Compound  Symmetry  System  Method  Remark  VBM depth below vacuum [eV]  experiment
ordered NaMgSb₀.₅As₀.₅  Pmma  (110)-oriented surface, 9.0-Å-thick slab  DFT-LDA  -  4.3  -
marcasite-type osmium diphosphide  -  (010)-oriented surface, 14.7-Å-thick slab  DFT (r2SCAN)  -  5.6  -
ordered Sc₀.₅In₀.₅N  R3̄m  (112̄0)-oriented surface, 8.2-Å-thick slab  DFT-LDA  -  4.1  -
SC16 gallium arsenide  Pa3̄  (110)-oriented surface, 9.7-Å-thick slab  hybrid DFT (HSE06)  -  5.0  GaAs (F-43m): ionisation energy = 5.47 eV ((110) face)
ordered Mg₀.₂₅Zn₀.₇₅S₀.₅Se₀.₅  P3m1  (112̄0)-oriented surface, 6.0-Å-thick slab  DFT (PBE)  -  6.0  -
WSeS (tungsten sulfoselenide)  P3̄m1  ultrathin sheet, 3-layer slab  optB88-vdW  doubtful  4.7  -
HfSSe  -  neutral V(Hf) (next to 4 S and 2 Se) in a sheet, 27 atoms per supercell  DFT (PBEsol)  doubtful  6.2  -
BiSbS₂I₂  Pmn2₁  ultrathin sheet, 2-layer slab  PBE+D3(BJ)  -  5.5  -